Calculated properties

HSE06 run on ZrTiO4 in I41md, at p = 3 GPa finished: calculated bandgap energy = 3.96 eV [observed: ZrTiO4 (alloy, Pbcn) at ambient pressure: band gap 3.65 eV (diffuse reflectance at room temperature)]
HSE06 run on Ag2Cu2TiS4 in I-42m finished: calculated bandgap energy = 2.55 eV
HSE06 run on pyrochlore Gd2Sn2O7, shear strain of +5.4% between the [110] and [001] directions finished: calculated bandgap energy = 4.42 eV [observed: unstrained Gd2Sn2O7 (Fd-3m): band gap 4.9 eV (experimental value quoted from Pei et al.)]
PBEsol run on Ba2AuCuAs2 in P-6m2 finished: calculated bandgap energy = 0.00 eV
HLE16 run on Na2CaHfTe4 in P2/m, -1% biaxial strain in the (010) plane finished: calculated bandgap energy = 0.67 eV
HSE06 run on Au2Sn3Pb in Pn-3m finished: calculated bandgap energy = 0.00 eV
PBEsol+DMFT run on V2S5 in P21/m, -0.5% strain applied along the [010] axis finished: calculated bandgap energy = 0.00 eV
HSE06 run on zircon-type YbAsO4, +1.5% strain applied along the [001] axis (remark: 4f levels left out) finished: calculated bandgap energy = 5.89 eV
HSE06 run on ScGaAl2N4 in Cm finished: calculated bandgap energy = 4.49 eV
LDA (VWN) run on MnCr6Al6 in Immm, on the lattice of MnCr6Ga6 finished: calculated bandgap energy = 0.00 eV
HSE12+SOC run on W4C3 in R-3m, fixed V4C3 cell finished: calculated bandgap energy = 0.00 eV
BEEF-vdW run on YSc4Ir5 in P4/mmm, +2.4% equibiaxial strain in (001), other strain components zero finished: calculated bandgap energy = 0.00 eV